Formula & Space group & Case & Method & Result & experimental value \\
\hline
hcp hafnium & - & [0001], [11-20] shear strain component = +1.5% & DFT-PBE & N(E) within ~0.2 eV of EF 0.796 states/eV per atom; average vF 3.936 10⁵ m/s; strain energy 0.915 meV per atom; shear stress 0.845 GPa & - \\
AlRu & P63/mmc, no. 194 & lattice parameters set to AlCu values & DFT (r2SCAN) & N(E) within ~0.2 eV of EF 0.716 states/eV per atom; average vF 4.660 10⁵ m/s; VRH shear modulus G 117.6 GPa; E_Hill 305.4 GPa; stiffness matrix element C11 430.6 GPa; stiffness matrix element C12 184.8 GPa & unstrained AlRu (Pm-3m): shear modulus = 106 GPa (polycrystal, experimental column of Table 8), Young's modulus = 271 GPa (polycrystal, experimental column of Table 8) \\
CaF2-type nickel disilicide & - & at 20 GPa & DFT (r2SCAN) & N(E) within ~0.2 eV of EF 0.252 states/eV per atom; average vF 5.948 10⁵ m/s; intraband plasma frequency ωp (isotropic average) 5.125 eV; bulk resistivity × MFP, directional mean 15.01 10⁻¹⁶ Ω m² & NiSi2 (Fm-3m) at ambient pressure: plasma energy = 4.6 eV (Drude fit to optical constants) \\
L12 Ag3Mg & Pm-3m & - & DFT-PBEsol & N(E) within ~0.2 eV of EF 0.284 states/eV per atom; average vF 12.03 10⁵ m/s; VRH shear modulus G 33.17 GPa; E_Hill 89.15 GPa; stiffness matrix element C11 118.2 GPa; stiffness matrix element C12 83.69 GPa & - \\